DFT results

Compound  Symmetry  Case  Functional  Remark  Result  lab value
La2Pt2Au  P4/mbm  -  PET-OMAD-S (machine-learned potential)  -  bulk modulus 88 GPa  -
GaCuTe2  -  slab cut parallel to the (110) plane, about 8 Å thick, with Se for the outermost Te  DFT-LDA  -  ionization potential 5.02 eV  -
TiNbCN  P-6m2  P substituting for C (next to 5 Nb), 8.33% P  r2SCAN+SOC  -  density of states within about 0.4 eV of the Fermi level 0.477 states/eV per atom  -
SrNbO3  I4/mcm  neutral Nb vacancy, 30-atom cell, from the pure elements  optB88-vdW  doubtful: it includes the strain energy of another functional's geometry  defect formation energy 3.24 eV  -
Y2C3N6  C2/m, No. 12  Se_N (site 3 of 3), 1 in 18  DFT-LDA  -  net spin moment of the cell 1 μB; largest spin moment on one atom 0.116 μB  -
Al3Ni5  Cmmm, No. 65  Ag_Ni (next to 6 Al and 7 Ni), 1 in 20  GGA-PBEsol  -  density of states within about 0.4 eV of the Fermi level 0.469 states/eV per atom  -
Ti2Cu3Si  P63/mmc  (10-10) surface, 4.2 Å film  HSE  doubtful: it includes the strain energy of another functional's geometry  surface energy 1.92 J/m²  -
PbSeO4  P21/c, No. 14  (001)-oriented surface, 7.0 Å film  HSE  -  computed band gap 4.96 eV  bulk PbSeO4 (P21/c): band gap 4.3 eV (powder, diffuse reflectance)